Simulation summary

Crystal, Space group, System, Functional, Remark, Result, measured
Au₂Cd₃, "R3̄m, no. 166", -, optB88-vdW, -, density of states within about 0.2 eV of the Fermi level 0.332 states/eV per atom, -
MgSiPAs, "Cc, no. 9", -, r²SCAN+D4, -, mean electronic relative permittivity 8.204; long-wavelength refractive index (mean over directions) 2.864, -
Sc₄Se₃Te₃, "Cm, no. 8", -, HSE06+D3, -, density 4.919 g/cm³; mean distance to the nearest neighbour 2.754 Å; lattice constant a 20.05 Å; lattice constant b 3.959 Å; lattice constant c 6.846 Å; β of the conventional cell 96.64 °, -
Pt₂CdAl, "P4/mmm, no. 123", -, PBEsol, -, bulk modulus 177 GPa, -
CaSn2Se3, Immm, +2.25% shear strain between [001] and [010], PET-OMat-S+D3(BJ) (machine-learned potential), -, lowest optical phonon at the zone centre (negative if imaginary) 44.51 cm⁻¹, -
Cd₂Hg₃Te₅, "R3m, no. 160", -, SG4, -, volume 34 Å³ per atom, -
Mo₂Ru₃, "I4/mmm, no. 139", -, WC, -, density of states within about 0.2 eV of the Fermi level 1.226 states/eV per atom, -
Li2TiN2, P-3m1, -1.2% uniaxial strain along [1-100], LDA+U, without LO-TO splitting, top optical phonon 707 cm⁻¹, -
Na₃H₂At, "I4/mmm, no. 139", under biaxial strain of +1% in the (001) plane, HSE06+BSE, -, binding energy of the lowest direct exciton 0.634 eV; energy of the lowest bright exciton 3.803 eV; refractive index at 589 nm with excitons 2.252, -
CTGS (Ca₃Ga₃Si₂TaO₁₄), -, -, HSE06, -, lattice constant a 8.132 Å; lattice constant c 4.981 Å; density 4.602 g/cm³; mean distance to the nearest neighbour 1.818 Å; mean distance from Ga to its 4 nearest neighbours 1.845 Å, "a = 8.112, c = 4.986 Å (diffraction), density = 4.63 g/cm³ (langasite type, single crystal, 298 K)"
AgIn₃As₂S₂, "P4̄m2, no. 115", under 1.5 GPa pressure, HSE06, -, lattice constant a 4.190 Å; lattice constant c 11.84 Å; density 5.323 g/cm³; mean distance to the nearest neighbour 2.548 Å; shortest distance from In to its first shell of neighbours 2.508 Å; longest distance from In to its first shell of neighbours 2.603 Å, -
In2GaAs2Sb, Cm, -, PBEsol, -, volume 28 Å³ per atom, -
Cs3RbNa2P2, P3m1, -, r2SCAN, -, density 3.244 g/cm³; mean distance to the nearest neighbour 3.327 Å; lattice constant a 5.275 Å; lattice constant c 12.57 Å; mean distance from Rb to its 11 nearest neighbours 3.695 Å; mean distance from Cs to its 11 nearest neighbours 3.804 Å, -
CsCl-type TiAl, -, -, WC, -, calculated band gap 0.0 eV, "TiAl (phase not stated): band gap = 0 eV (metallic, no gap)"
SnPbSeTe, "Pmc2₁, no. 26", -, r²SCAN+rVV10, without LO-TO splitting, top optical phonon 190 cm⁻¹, -
MgLu₂HfO₆, "R3̄, no. 148", -, mBJ, doubtful, hole mass (harmonic mean over directions) 4.445 m_e, -